Calculated properties

At the DFT (r2SCAN) level, La4IrPtAu2 (space group P2/m) shows an intraband plasma frequency of 3.76 eV, a √⟨v_F²⟩ of 5.29 ×10⁵ m/s, a product of electrical resistivity ρ and carrier mean free path λ of 19.7 ×10⁻¹⁶ Ω m², a smallest intraband plasma frequency of 3.49 eV, an ω_p,max of 4.11 eV and a resistivity scaling figure of merit ρλ for the best axis of 16.7 ×10⁻¹⁶ Ω m².
According to DFT (r2SCAN), Ni3AuSi6 (nickel gold silicide) (space group No. 166) has an intraband plasma frequency of 5.26 eV, a √⟨v_F²⟩ of 9.89 ×10⁵ m/s, a product of electrical resistivity ρ and carrier mean free path λ of 17.8 ×10⁻¹⁶ Ω m², a smallest intraband plasma frequency of 2.77 eV, an ω_p,max of 6.14 eV and a resistivity scaling figure of merit ρλ for the best axis of 13.1 ×10⁻¹⁶ Ω m².
According to DFT (r2SCAN), the Y-Co-Sn compound Y2Co2Sn (space group No. 15) has an intraband plasma frequency of 1.91 eV, a √⟨v_F²⟩ of 2.56 ×10⁵ m/s, a product of electrical resistivity ρ and carrier mean free path λ of 39.2 ×10⁻¹⁶ Ω m², a smallest intraband plasma frequency of 1.79 eV, an ω_p,max of 2.01 eV and a resistivity scaling figure of merit ρλ for the best axis of 36.3 ×10⁻¹⁶ Ω m².
At the DFT (r2SCAN) level, HfTi2Se (hafnium titanium selenide) (space group No. 63) shows an intraband plasma frequency of 2.41 eV, a √⟨v_F²⟩ of 2.60 ×10⁵ m/s, a product of electrical resistivity ρ and carrier mean free path λ of 24.1 ×10⁻¹⁶ Ω m², a smallest intraband plasma frequency of 2.27 eV, an ω_p,max of 2.57 eV and a resistivity scaling figure of merit ρλ for the best axis of 23.4 ×10⁻¹⁶ Ω m².
According to DFT (r2SCAN), the Pu-Co-Ga compound PuCoGa (space group No. 189) has an intraband plasma frequency of 2.78 eV, a √⟨v_F²⟩ of 2.20 ×10⁵ m/s, a product of electrical resistivity ρ and carrier mean free path λ of 17.8 ×10⁻¹⁶ Ω m², a smallest intraband plasma frequency of 2.50 eV, an ω_p,max of 3.26 eV and a resistivity scaling figure of merit ρλ for the best axis of 10.6 ×10⁻¹⁶ Ω m².
According to r2SCAN+rVV10, SrTeSe2 (space group No. 6) has an intraband plasma frequency of 5.13 eV, a √⟨v_F²⟩ of 12.3 ×10⁵ m/s, a product of electrical resistivity ρ and carrier mean free path λ of 23.1 ×10⁻¹⁶ Ω m², a smallest intraband plasma frequency of 0.35 eV, an ω_p,max of 6.69 eV and a resistivity scaling figure of merit ρλ for the best axis of 14.1 ×10⁻¹⁶ Ω m².
According to DFT (r2SCAN), the La-Pt-Al compound La2PtAl6 (space group No. 164) has an intraband plasma frequency of 3.62 eV, a √⟨v_F²⟩ of 4.37 ×10⁵ m/s, a product of electrical resistivity ρ and carrier mean free path λ of 17.6 ×10⁻¹⁶ Ω m², a smallest intraband plasma frequency of 3.14 eV, an ω_p,max of 3.84 eV and a resistivity scaling figure of merit ρλ for the best axis of 16.5 ×10⁻¹⁶ Ω m².
According to DFT (r2SCAN), the Ba-Pd-Ag compound Ba6Pd2Ag (space group No. 162) has an intraband plasma frequency of 2.15 eV, a √⟨v_F²⟩ of 3.80 ×10⁵ m/s, a product of electrical resistivity ρ and carrier mean free path λ of 42.4 ×10⁻¹⁶ Ω m², a smallest intraband plasma frequency of 2.04 eV, an ω_p,max of 2.34 eV and a resistivity scaling figure of merit ρλ for the best axis of 34.0 ×10⁻¹⁶ Ω m².
According to DFT (r2SCAN), La2Pd5Cu2Ag (space group P4/mbm) has an intraband plasma frequency of 2.57 eV, a √⟨v_F²⟩ of 3.71 ×10⁵ m/s, a product of electrical resistivity ρ and carrier mean free path λ of 30.3 ×10⁻¹⁶ Ω m², a smallest intraband plasma frequency of 2.24 eV, an ω_p,max of 3.12 eV and a resistivity scaling figure of merit ρλ for the best axis of 22.9 ×10⁻¹⁶ Ω m².
According to DFT (r2SCAN), CaNbO3 (calcium niobium oxide) (space group No. 62) has an intraband plasma frequency of 4.05 eV, a √⟨v_F²⟩ of 4.89 ×10⁵ m/s, a product of electrical resistivity ρ and carrier mean free path λ of 14.9 ×10⁻¹⁶ Ω m², a smallest intraband plasma frequency of 3.86 eV, an ω_p,max of 4.22 eV and a resistivity scaling figure of merit ρλ for the best axis of 13.6 ×10⁻¹⁶ Ω m².
According to r2SCAN+rVV10, Ca6P3F (space group No. 36) has an intraband plasma frequency of 1.53 eV, a √⟨v_F²⟩ of 2.70 ×10⁵ m/s, a product of electrical resistivity ρ and carrier mean free path λ of 59.4 ×10⁻¹⁶ Ω m², a smallest intraband plasma frequency of 1.19 eV, an ω_p,max of 1.93 eV and a resistivity scaling figure of merit ρλ for the best axis of 36.5 ×10⁻¹⁶ Ω m².
According to DFT (r2SCAN), LaCoGe3 (lanthanum cobalt germanide) (space group No. 65) has an intraband plasma frequency of 3.25 eV, a √⟨v_F²⟩ of 4.01 ×10⁵ m/s, a product of electrical resistivity ρ and carrier mean free path λ of 20.7 ×10⁻¹⁶ Ω m², a smallest intraband plasma frequency of 2.01 eV, an ω_p,max of 3.85 eV and a resistivity scaling figure of merit ρλ for the best axis of 15.1 ×10⁻¹⁶ Ω m².
At the DFT (r2SCAN) level, the Y-Pt-Ag-Ga compound Y2Pt4AgGa3 (space group No. 115) shows an intraband plasma frequency of 4.20 eV, a √⟨v_F²⟩ of 5.46 ×10⁵ m/s, a product of electrical resistivity ρ and carrier mean free path λ of 16.1 ×10⁻¹⁶ Ω m², a smallest intraband plasma frequency of 3.92 eV, an ω_p,max of 4.34 eV and a resistivity scaling figure of merit ρλ for the best axis of 14.6 ×10⁻¹⁶ Ω m².
According to DFT (r2SCAN), the Ta-Nb-Sn compound Ta5NbSn2 (space group No. 115) has an intraband plasma frequency of 3.68 eV, a √⟨v_F²⟩ of 2.87 ×10⁵ m/s, a product of electrical resistivity ρ and carrier mean free path λ of 11.5 ×10⁻¹⁶ Ω m², a smallest intraband plasma frequency of 3.65 eV, an ω_p,max of 3.69 eV and a resistivity scaling figure of merit ρλ for the best axis of 11.3 ×10⁻¹⁶ Ω m².
At the DFT (r2SCAN) level, Rh5IrS8 (rhodium iridium sulfide) (space group No. 216) shows an intraband plasma frequency of 3.03 eV, a √⟨v_F²⟩ of 3.72 ×10⁵ m/s and a product of electrical resistivity ρ and carrier mean free path λ of 22.1 ×10⁻¹⁶ Ω m².
According to DFT (r2SCAN), Sc2TiAuO (scandium titanium gold oxide) (space group No. 123) has an intraband plasma frequency of 2.28 eV, a √⟨v_F²⟩ of 3.10 ×10⁵ m/s, a product of electrical resistivity ρ and carrier mean free path λ of 32.8 ×10⁻¹⁶ Ω m², a smallest intraband plasma frequency of 1.91 eV, an ω_p,max of 2.89 eV and a resistivity scaling figure of merit ρλ for the best axis of 25.3 ×10⁻¹⁶ Ω m².
According to DFT (r2SCAN), La2Co4InGe3 (lanthanum cobalt indium germanide) (space group No. 115) has an intraband plasma frequency of 3.19 eV, a √⟨v_F²⟩ of 3.61 ×10⁵ m/s, a product of electrical resistivity ρ and carrier mean free path λ of 18.9 ×10⁻¹⁶ Ω m², a smallest intraband plasma frequency of 2.50 eV, an ω_p,max of 3.48 eV and a resistivity scaling figure of merit ρλ for the best axis of 16.2 ×10⁻¹⁶ Ω m².
According to DFT (r2SCAN), the Pt-Cu-Au compound PtCu3Au (space group No. 15) has an intraband plasma frequency of 6.20 eV, a √⟨v_F²⟩ of 8.11 ×10⁵ m/s, a product of electrical resistivity ρ and carrier mean free path λ of 10.7 ×10⁻¹⁶ Ω m², a smallest intraband plasma frequency of 5.92 eV, an ω_p,max of 6.37 eV and a resistivity scaling figure of merit ρλ for the best axis of 10.3 ×10⁻¹⁶ Ω m².
At the r2SCAN+U level, Ce5Hf2O12 (cerium hafnium oxide) (space group No. 12) shows an intraband plasma frequency of 0.24 eV, a √⟨v_F²⟩ of 0.17 ×10⁵ m/s, a product of electrical resistivity ρ and carrier mean free path λ of 173 ×10⁻¹⁶ Ω m², a smallest intraband plasma frequency of 0.16 eV, an ω_p,max of 0.30 eV and a resistivity scaling figure of merit ρλ for the best axis of 108 ×10⁻¹⁶ Ω m².
According to DFT (r2SCAN), the Sc-Ni-Ga compound Sc6NiGa5 (space group No. 65) has an intraband plasma frequency of 2.60 eV, a √⟨v_F²⟩ of 3.16 ×10⁵ m/s, a product of electrical resistivity ρ and carrier mean free path λ of 25.7 ×10⁻¹⁶ Ω m², a smallest intraband plasma frequency of 2.55 eV, an ω_p,max of 2.64 eV and a resistivity scaling figure of merit ρλ for the best axis of 24.5 ×10⁻¹⁶ Ω m².
At the DFT (r2SCAN) level, La2Rh4AuAs3 (space group P-4m2) shows an intraband plasma frequency of 3.25 eV, a √⟨v_F²⟩ of 4.61 ×10⁵ m/s, a product of electrical resistivity ρ and carrier mean free path λ of 22.7 ×10⁻¹⁶ Ω m², a smallest intraband plasma frequency of 2.74 eV, an ω_p,max of 3.48 eV and a resistivity scaling figure of merit ρλ for the best axis of 19.0 ×10⁻¹⁶ Ω m².
According to DFT (r2SCAN), the Sr-Cu-Ga-Al compound SrCu2GaAl (space group No. 44) has an intraband plasma frequency of 5.13 eV, a √⟨v_F²⟩ of 6.89 ×10⁵ m/s, a product of electrical resistivity ρ and carrier mean free path λ of 14.6 ×10⁻¹⁶ Ω m², a smallest intraband plasma frequency of 4.77 eV, an ω_p,max of 5.52 eV and a resistivity scaling figure of merit ρλ for the best axis of 12.3 ×10⁻¹⁶ Ω m².
At the r2SCAN+U+rVV10 level, AgMnI4 (space group I-4) shows an intraband plasma frequency of 1.95 eV, a √⟨v_F²⟩ of 2.73 ×10⁵ m/s, a product of electrical resistivity ρ and carrier mean free path λ of 40.5 ×10⁻¹⁶ Ω m², a smallest intraband plasma frequency of 1.85 eV, an ω_p,max of 1.99 eV and a resistivity scaling figure of merit ρλ for the best axis of 38.3 ×10⁻¹⁶ Ω m².
Experimentally, EuFe2As2 (I4/mmm) has a plasma energy of 1.74 eV (single crystal, in the basal plane, 295 K, Drude-Lorentz fit of ab-plane optical conductivity). According to DFT (r2SCAN), EuFe2As2 (space group I4/mmm) has an intraband plasma frequency of 1.33 eV, a √⟨v_F²⟩ of 2.60 ×10⁵ m/s, a product of electrical resistivity ρ and carrier mean free path λ of 75.9 ×10⁻¹⁶ Ω m², a smallest intraband plasma frequency of 1.29 eV, an ω_p,max of 1.42 eV and a resistivity scaling figure of merit ρλ for the best axis of 74.5 ×10⁻¹⁶ Ω m².